PBE predicts that SrSi2 [I4/mmm] (remark: without LO-TO splitting) has a highest phonon wavenumber at q = 0 (without LO–TO splitting) of 477 cm⁻¹.
PBE predicts that YAgO2 [R-3m] (remark: without LO-TO splitting) has a highest phonon wavenumber at q = 0 (without LO–TO splitting) of 448 cm⁻¹.
PET-OMat-S+D3(BJ) (machine-learned potential) gives Ga2In2AsSb3 [Cm] (remark: without LO-TO splitting) a highest phonon wavenumber at q = 0 (without LO–TO splitting) of 229 cm⁻¹.
PET-OMat-S (machine-learned potential) predicts that RuSi2 [Fm-3m] (remark: without LO-TO splitting) has a highest phonon wavenumber at q = 0 (without LO–TO splitting) of 290 cm⁻¹.
In experiments on WSe2 (P63/mmc), the highest zone-centre phonon is 310 cm⁻¹ (resonant Raman scattering). PET-MAD-S 1.6+D3(BJ) (machine-learned potential) predicts that 2H-WSe2 [P63/mmc] (remark: without LO-TO splitting) has a highest phonon wavenumber at q = 0 (without LO–TO splitting) of 313 cm⁻¹.
revPBE+D3(BJ) gives SrSn2As2 [R-3m] (+1.6% biaxial strain in the (0001) plane, other dimensions held) (remark: without LO-TO splitting) a highest phonon wavenumber at q = 0 (without LO–TO splitting) of 191 cm⁻¹.
PET-MAD-S 1.6 (machine-learned potential) gives δ-TiH2 [Fm-3m] (remark: without LO-TO splitting) a highest phonon wavenumber at q = 0 (without LO–TO splitting) of 1326 cm⁻¹.
Experiment gives ZnGeN2 (Pna21) a highest zone-centre phonon of 785.9 cm⁻¹ (single crystal, polarized micro-Raman). PET-OMat-S (machine-learned potential) predicts that ZnGeN2 [Ima2] (remark: without LO-TO splitting) has a highest phonon wavenumber at q = 0 (without LO–TO splitting) of 825 cm⁻¹.
MACE-MPA-0 (machine-learned potential) gives SnGeO4 [Cmmm] (+0.75% shear strain between [100] and [001]) (remark: without LO-TO splitting) a highest phonon wavenumber at q = 0 (without LO–TO splitting) of 733 cm⁻¹.
PET-OMAD-S (machine-learned potential) predicts that GaInS3 [P63/mmc] (remark: without LO-TO splitting) has a highest phonon wavenumber at q = 0 (without LO–TO splitting) of 366 cm⁻¹.
Experiment gives unstrained Mg2As2O7 (C2/m) a highest zone-centre phonon of 1006 cm⁻¹ (powder, highest infrared absorption maximum). PBE gives thortveitite-type Mg2As2O7 [C2/m] (-1.5% biaxial strain in the (010) plane) (remark: without LO-TO splitting) a highest phonon wavenumber at q = 0 (without LO–TO splitting) of 951 cm⁻¹.
PET-OMAD-S (machine-learned potential) predicts that Zr3HfC2N2 [Cm] (remark: without LO-TO splitting) has a highest phonon wavenumber at q = 0 (without LO–TO splitting) of 637 cm⁻¹.